| Compound | Space group | Method | Volume per atom [Å³/atom] | measured |
|---|---|---|---|---|
| LiMg2NTe | P4/mmm, tetragonal | DFT-r2SCAN | 15.9 | - |
| BeSiN2 | Pmc21, orthorhombic | DFT-r2SCAN | 8.3 | BeSiN2 (Pna21): volume = 8.36 Å³/atom (diffraction) |
| V2GeC | P63/mmc | DFT-r2SCAN | 11.7 | - |
| ThB2C | Pmma, orthorhombic | r2SCAN+rVV10 | 12.4 | - |